Calculated properties

optB86b-vdW run on KV4O10 in Cmcm finished: volume = 13 Å³/atom; vs measured: volume = 13.26 Å³/atom (diffraction)
r2SCAN run on L21 Pd2ZrIn finished: volume = 18 Å³/atom
rVV10 run on spinel MnV2O4 finished: lattice constant a = 8.512 Å; vs measured: a = 8.518 Å (cubic spinel, 298 K)
optB88-vdW run on AlB2-type CrB2 in P6/mmm finished: spin moment of Cr = 1.24 μB; vs measured: ordered moment = 0.5 μB (hexagonal C32 (AlB2-type), single crystal, for Cr, neutron scattering)
r2SCAN run on Sr2InNbO6 in P21/c finished: lattice constant a = 5.734 Å, lattice constant b = 5.769 Å, lattice constant c = 9.947 Å, cell angle β = 125.29 degrees; vs measured: a = 5.735, b = 5.742 Å (neutron powder diffraction, on the paper's own axes)
r²SCAN0 run on BiVO2(SeO3)2 in P21/c, on the r2SCAN structure finished: calculated least direct gap = 4.59 eV
BLYP run on BaH2 in Pnma finished: volume = 20 Å³/atom; vs measured: volume = 18.54 Å³/atom (diffraction)
PBE0 run on rock-salt MnS finished: lattice constant a = 5.206 Å; vs measured: a = 5.224 Å (face-centred cubic)